MnZn2S3 (I-4m2)
functional: DFT-PBEsol
V/N: 19 Å³ per atom

SnSiO₄ (P2), under uniaxial strain of +1.5% in the [100] direction
functional: DFT-PBEsol
V/N: 14 Å³ per atom

RuAl₂Co (Fm-3m), 10 GPa
functional: DFT-PBEsol
V/N: 12 Å³ per atom

C49 ZrSi₂, biaxially strained by +1% in the (001) plane
functional: SevenNet-l3i5 (machine-learned potential)
V/N: 17 Å³ per atom
measured: unstrained ZrSi2 (Cmcm): volume = 16.71 Å³/atom (diffraction)

CdMnSe₂ (Cm), biaxially strained by -0.8% in the (010) plane
functional: PET-OMat-S (machine-learned potential)
V/N: 28 Å³ per atom

cubic CsGeI3 (Pm-3m)
functional: DFT-PBEsol
V/N: 40 Å³ per atom
measured: CsGeI3 (R3m): volume = 42.79 Å³/atom (293 K, diffraction)

AlF₃ (Pm-3m), under uniaxial strain of +1.5% in the [001] direction
functional: PET-OMat-S (machine-learned potential)
V/N: 12 Å³ per atom
measured: unstrained AlF3 (R-3c): volume = 10.92 Å³/atom (diffraction)

TiNiCu (I4mm), under uniaxial strain of -1% in the [110] direction
functional: EAM (force field)
remark: doubtful: it relaxed to a cell whose proportions differ from the given one's by over 8%
V/N: 13 Å³ per atom

K2TaNbS6 (P4/mmm)
functional: SevenNet-0 (machine-learned potential)
V/N: 23 Å³ per atom

MnP-type FeP (Pnma)
functional: MACE-MPA-0 (machine-learned potential)
V/N: 11 Å³ per atom
measured: volume = 11.80 Å³/atom (diffraction)

GeSSe (Cc)
functional: DFT (LDA)
V/N: 24 Å³ per atom

CaNi₂As₂ (I4/mmm)
functional: PET-OMat-S (machine-learned potential)
V/N: 17 Å³ per atom

Mn3AgZn2 (Cmmm)
functional: MACE-MPA-0 (machine-learned potential)
V/N: 15 Å³ per atom

GeC (Cm), under uniaxial strain of -1.2% in the [010] direction
functional: DFT-PBEsol
V/N: 12 Å³ per atom

In₃AlN₄ (R3m), biaxially strained by -3% in the (10-10) plane
functional: DFT-PBEsol
V/N: 14 Å³ per atom

MnAl (Pm-3m)
functional: PET-OMat-S (machine-learned potential)
V/N: 13 Å³ per atom

Ru₂B₃ (P6₃/mmc)
functional: PET-MAD-S 1.6 (machine-learned potential)
V/N: 9 Å³ per atom
measured: volume = 9.36 Å³/atom (diffraction)

PtCoO₂ (R-3m)
functional: PET-MAD-S 1.6 (machine-learned potential)
V/N: 10 Å³ per atom

ZnAl2PbO6 (P-6m2)
functional: DFT (r2SCAN)
V/N: 12 Å³ per atom

GaAlP₂ (P-4m2), biaxially strained by +1.2% in the (110) plane
functional: PET-OMAD-S (machine-learned potential)
V/N: 21 Å³ per atom

Hf₂S (P6₃/mmc), 8 GPa
functional: PET-MAD-S 1.6 (machine-learned potential)
V/N: 18 Å³ per atom

Ag3Cu3Sn2 (Pm), -3% biaxial strain in the (001) plane
functional: DFT-PBEsol
V/N: 16 Å³ per atom

W2Ga3 (P4/m)
functional: DFT-PBEsol
V/N: 15 Å³ per atom

SnGe₂SiO₈ (Pmmm)
functional: rigid-ion Morse (force field)
V/N: 10 Å³ per atom